First-principles data

trigonal Hg3Cd2MgSe6 (P3m1, No. 156), uniaxially strained by +3% along [1-100]
functional: HSE06
remark: doubtful: the step to a band edge, which was taken from another method's bands, may not hold here
calculated lowest direct bandgap: 0.558 eV

PrN (Fm-3m)
functional: HSE06
calculated energy gap: 0.0 eV
expt.: smallest direct gap 1.03 eV (optical absorption edge)

trigonal MoWS3Se (P3m1, No. 156), +2% biaxial strain parallel to (0001)
functional: optB88-vdW
conduction-band effective mass: 0.43 m_e

In3P2As (P3m1)
functional: revPBE+D3(BJ)
V/N: 27 Å3/atom

orthorhombic GeSi15 (Amm2, No. 38)
functional: AM05
remark: doubtful: it includes the strain energy of another functional's geometry
E_form: 0.0 eV/atom

Sc2GeSiO7 (Cm)
functional: HSE06
calculated lowest direct bandgap: 6.690 eV

orthorhombic AlGaAs2 (Ima2, No. 46)
functional: PBEsol
remark: doubtful: it includes the strain energy of another functional's geometry
E_form: -0.4 eV/atom

hexagonal BAs (boron arsenide) (P-6m2, No. 187)
functional: GFN1-xTB (tight binding)
V/N: 17 Å3/atom
expt.: BAs (F-43m): volume 13.63 Å³/atom (diffraction)

potassium nitrate-IV
functional: HSE06@PBE
calculated lowest direct bandgap: 4.982 eV

15R-ZnS (R3m), +1.12% shear strain between [1-100] and [0001]
functional: BLYP
harmonic average of the effective mass of holes over crystal directions: 0.387 m_e
energy relative to the unstrained structure: 0.268 meV atom⁻¹
σ_shear: 0.352 GPa
expt.: unstrained ZnS (phase not stated): hole mass 0.57 m_e (weighted average)

quartz (silica) (P3221, No. 154), +1% biaxial strain parallel to (0001)
functional: GW (G0W0@PBE)
calculated lowest direct bandgap: 9.167 eV
expt.: unstrained SiO2 (P42/mnm): optical gap 8.75 eV (single crystal, 290 K, optical absorption threshold)

tetragonal MoGeSi (I4mm, No. 107)
functional: r2SCAN
mean density of states in a window of roughly ±0.2 eV centred on E_F: 0.085 states/eV per atom

C49 titanium disilicide (Cmcm, No. 63), +1.5% [100]/[010] shear strain
functional: r2SCAN
mean density of states in a window of roughly ±0.2 eV centred on E_F: 0.237 states/eV per atom

orthorhombic AlPtRhFe (Pmmm, No. 47), P = 4.5 GPa
functional: r2SCAN+rVV10
mean density of states in a window of roughly ±0.2 eV centred on E_F: 0.593 states/eV per atom
average Fermi velocity: 3.399 10⁵ m/s
spin polarization around the Fermi energy: -72.51 %
maximum local spin moment: 3.232 μ_B

GePb2C2Sn (P3m1)
functional: LAK
remark: doubtful: it includes the strain energy of another functional's geometry
E_form: 1.1 eV/atom

hexagonal Zr2TlC (zirconium thallium carbide) (P63/mmc, No. 194), -3% biaxial strain parallel to (11-20)
functional: PBEsol
V/N: 17 Å3/atom

mullite-type Ga2Fe2Bi2O9
functional: r2SCAN
maximum local spin moment: 4.140 μ_B

tetragonal VTaO5 (I4mm, No. 107)
functional: RPBE
remark: doubtful: the gap is so narrow that the bands may be crossed or inverted
calculated lowest direct bandgap: 0.107 eV

rhombohedral SnCdSSe (R3m, No. 160)
functional: PBEsol
V/N: 23 Å3/atom

GeNiSi (F-43m)
functional: PBEsol
ρ_calc: 6.218 g/cc
average nearest-neighbor distance ⟨d_NN⟩: 2.400 Å
cell parameter a: 5.543 Å
average of the 4 shortest interatomic distances from the Ge site: 2.400 Å

orthorhombic Li3NaH4 (Pmmm, No. 47), +0.75% biaxial strain parallel to (100)
functional: mBJ
conduction-band effective mass: 0.54 m_e

monoclinic ZnCdS2 (Cm, No. 8), +1% uniaxial deformation along [001], cell otherwise fixed
functional: HSE06@PBE
calculated lowest direct bandgap: 2.488 eV

monoclinic AgCuK4P2 (C2/m, No. 12)
functional: PBEsol
minimum first-shell distance around K: 3.308 Å
longest K bond length in the first coordination shell: 4.055 Å

monoclinic TaSbO5 (Pm, No. 6)
functional: MACE-MPA-0 (machine-learned potential)
remark: doubtful
V/N: 14 Å3/atom

tetragonal Pb2SSe (P4/mmm, No. 123), uniaxially strained by -2% along [001]
functional: LAK
energy relative to the unstrained structure: 4.478 meV atom⁻¹
applied uniaxial stress (σ > 0 for tension): -2.487 GPa

monoclinic Al2GeSiO7 (Cm, No. 8)
functional: r2SCAN
ρ_calc: 3.861 g/cc
average nearest-neighbor distance ⟨d_NN⟩: 1.696 Å
cell parameter a: 6.350 Å
b lattice parameter: 7.811 Å
length of lattice vector c: 4.915 Å
lattice angle β of the conventional cell: 109.8 °

tetragonal WTa (I41/amd, No. 141)
functional: PBE
V/N: 17 Å3/atom

rhombohedral TiMg2GeO6 (R3, No. 146), ε_biax = +1.5% in the (0001) plane, all other strains zero
functional: PBEsol
average nearest-neighbor distance ⟨d_NN⟩: 1.921 Å
minimum first-shell distance around Ge: 1.869 Å
longest Ge bond length in the first coordination shell: 2.007 Å

SrTi2SnO6 (R32)
functional: PBE
E_form: -2.7 eV/atom

ZnSiO3 (R32), +4.5% uniaxial strain along [11-20]
functional: PBEsol
conduction-band effective mass: 0.31 m_e

tetragonal TaAlScKO6 (P4mm, No. 99)
functional: PBE
calculated energy gap: 2.1 eV

SnSSe (P2/m), +3% uniaxial strain along [001]
functional: PBE+D3
V/N: 25 Å3/atom